Computed values

- intermetallic Sc4TiMnCu6 (P-3m1, #164): PET-OMat-S (machine-learned potential) (remark: without LO-TO splitting) highest zone-center phonon frequency 275 cm-1
- intermetallic Pt10CuNi (P2/m, #10): EAM (force field) (remark: without LO-TO splitting) highest zone-center phonon frequency 196 cm-1
- sodium magnesium antimonide (NaMgSb) (P4/nmm, #129), +2% uniaxial deformation along [110], cell otherwise fixed: DFT (PBEsol) (remark: without LO-TO splitting) highest zone-center phonon frequency 274 cm-1
- SnZnGePAs (P1, #1): PET-MAD-S 1.6 (machine-learned potential) (remark: without LO-TO splitting) highest zone-center phonon frequency 334 cm-1
- La4Sc2O (I4/mmm): HSE06 hybrid DFT (remark: without LO-TO splitting) highest zone-center phonon frequency 338 cm-1
- Li2PbF6 (lithium hexafluoroplumbate) (P321, #150): DFT (PBEsol) (remark: without LO-TO splitting) highest zone-center phonon frequency 515 cm-1
- intermetallic Nb7Ru (I4/mmm, #139): DFT (PBEsol) (remark: without LO-TO splitting) highest zone-center phonon frequency 248 cm-1
- TaPbNO2 (P4mm, #99): HISS+SOC (remark: without LO-TO splitting) highest zone-center phonon frequency 781 cm-1
- intermetallic Fe3Co3Mn2 (Fmmm, #69): DFT (PBEsol) (remark: doubtful; without LO-TO splitting) highest zone-center phonon frequency 298 cm-1
- TiMo2Si2C5 (P3m1, #156): PET-OMat-S (machine-learned potential) (remark: without LO-TO splitting) highest zone-center phonon frequency 756 cm-1
- C6H10N2O4 (Ibam, #72), at a pressure of 4.5 GPa: HSE06+D3(BJ) (remark: without LO-TO splitting) highest zone-center phonon frequency 3304 cm-1
- PdNb2O6 (C2/m): DFT (PBEsol) (remark: without LO-TO splitting) highest zone-center phonon frequency 803 cm-1
- intermetallic Sr2IrNi (R3m, #160): PET-OMat-S (machine-learned potential) (remark: without LO-TO splitting) highest zone-center phonon frequency 221 cm-1
- rhombohedral sulfur, at a pressure of 1.5 GPa: HSE06+D3 (remark: without LO-TO splitting) highest zone-center phonon frequency 497 cm-1; vs experimental value: S (R-3) at ambient pressure: highest zone-centre phonon 471 cm⁻¹ (183 K, Raman)
- CdBiP (C2): PET-OMat-S (machine-learned potential) (remark: without LO-TO splitting) highest zone-center phonon frequency 415 cm-1
- intermetallic Sc4PdAg3 (P4/mmm, #123): PET-OMAD-S (machine-learned potential) (remark: without LO-TO splitting) highest zone-center phonon frequency 238 cm-1
- Ti5Ru3 (Im-3m): HSE06 hybrid DFT (remark: without LO-TO splitting) highest zone-center phonon frequency 333 cm-1
- Mg4Pt2Ag (R-3m): PET-OMat-S (machine-learned potential) (remark: without LO-TO splitting) highest zone-center phonon frequency 289 cm-1
- COS (carbonyl sulfide) (R3m, #160), at a pressure of 3 GPa: HSE06+D3 (remark: without LO-TO splitting) highest zone-center phonon frequency 2094 cm-1; vs experimental value: COS (R3m): highest zone-centre phonon 2004 cm⁻¹ (film, 65 K, infrared transmission at normal incidence)
- intermetallic Co4PdFe (Pmm2, #25): MACE-MPA-0 (machine-learned potential) (remark: without LO-TO splitting) highest zone-center phonon frequency 223 cm-1
- Sc4FeZn3 (P4/mmm): DFT (PBEsol) (remark: without LO-TO splitting) highest zone-center phonon frequency 295 cm-1
- zirconium niobium indium carbide (ZrNbInC) (P-3m1, #164): DFT (PBEsol) (remark: without LO-TO splitting) highest zone-center phonon frequency 619 cm-1
- yttrium platinum silicide (Y2Pt5Si2) (P4/mmm, #123): r2SCAN meta-GGA (remark: without LO-TO splitting) highest zone-center phonon frequency 444 cm-1
- magnesium cadmium zinc selenide (MgCdZn2Se4) (I-42m, #121): DFT (PBEsol) (remark: without LO-TO splitting) highest zone-center phonon frequency 302 cm-1
- CrK2Cl2Br2 (I4/mmm, #139): PET-OMat-S (machine-learned potential) (remark: without LO-TO splitting) highest zone-center phonon frequency 237 cm-1
- intermetallic Sc5AuAg4 (P4/mmm, #123): HSE06 hybrid DFT (remark: without LO-TO splitting) highest zone-center phonon frequency 236 cm-1
- LaAlC (Cmcm): PET-MAD-S 1.6 (machine-learned potential) (remark: without LO-TO splitting) highest zone-center phonon frequency 637 cm-1
- cesium lithium manganese hydride (Cs2LiMnH6) (P-3m1, #164): DFT-LDA (remark: without LO-TO splitting) highest zone-center phonon frequency 1628 cm-1
- Al3In3As2Sb4 (P3m1, #156): DFT (PBEsol) (remark: without LO-TO splitting) highest zone-center phonon frequency 345 cm-1
- cadmium mercury zinc telluride (CdHgZn2Te4) (Pm, #6): PET-OMat-S (machine-learned potential) (remark: without LO-TO splitting) highest zone-center phonon frequency 163 cm-1
- intermetallic YMn2Al2 (I4/mmm, #139): MACE-MPA-0 (machine-learned potential) (remark: not the ground state; without LO-TO splitting) highest zone-center phonon frequency 336 cm-1
- Pb2NiF6 (P-3m1): PET-OMat-S (machine-learned potential) (remark: without LO-TO splitting) highest zone-center phonon frequency 443 cm-1